Calculated properties

| crystal | space group | case | functional | result | measured |
|---|---|---|---|---|---|
| Fe₂(SO₄)₃ (iron(III) sulfate) | R-3 | - | DFT (r2SCAN) | density ρ 3.02 g/cc; ΔE vs. competing phases -175 meV per atom; atomisation energy per atom 4.58 eV/atom | density = 3.1 g/cm³ (rhombohedral, 298 K) |
| LiSrScAs2 | I-4m2 | - | DFT (r2SCAN) | total magnetic moment per atom 0.00 μB/atom | - |
| SnSrBaO₄ | P4/nmm | - | a learned potential, harmonic, on a structure that the potential relaxed and DFT didn't | lowest Γ-point optical phonon frequency from a machine-learned potential (negative if imaginary) 58 cm-1; MLIP highest zone-center phonon frequency without the non-analytical correction 685 cm-1; lowest cell-doubling zone-boundary phonon frequency (MLIP, imaginary modes shown as negative) -50 cm-1; wavenumber of the largest imaginary mode from a machine-learned force field (written as negative, 0 if absent) -50 cm-1; highest phonon frequency from a machine-learned interatomic potential 788 cm-1 | - |
| Bi2TeSe2 | Pnma | - | r2SCAN+rVV10 | atomic volume 31.4 A^3/atom | Bi2TeSe2 (R-3m): volume = 29.43 Å³/atom (diffraction) |
| Pt₅Pd₂Rh | I4/mmm | - | DFT (PBE) | density ρ 17.50 g/cc; atomisation energy per atom 5.11 eV/atom; N(EF) 2.12 per eV per atom | - |
| AlCo₂Lu | Fm-3m | - | DFT (r2SCAN) | largest site-resolved magnetic moment 1.10 μ_B; net magnetization 0.00 T; spin polarization ratio at the Fermi energy (absolute value) 0.0 %; ferromagnetic stabilization energy relative to the lowest competing magnetic order -48 meV per magnetic atom | - |
| RbTaO3 | R3m | - | r2SCAN+rVV10 | formation energy -2.90 eV/atom | - |
| Bi₂ErO₄Cl | P4/mmm | - | DFT (PBE) | atomic volume 17.1 A^3/atom | volume = 16.37 Å³/atom (diffraction) |
| ReFeF₇ | Cm | - | r2SCAN with spin-orbit coupling in second variation | orbital moment mL of the most magnetic atom calculated with r²SCAN 0.025 μ_B | - |
| CsPb2I5 | I4/mcm | - | DFT (PBE) | atomic volume 44.5 A^3/atom | - |
| GaAgPd₂ | P4/mmm | compare: mixture | LDA against the same mixture | energy above the competing phase assemblage in the local-density approximation 40 meV per atom | - |
| AlRbSiS₄ | I-4 | - | r2SCAN, under hydrostatic pressure | bulk modulus B under hydrostatic conditions 11 GPa | - |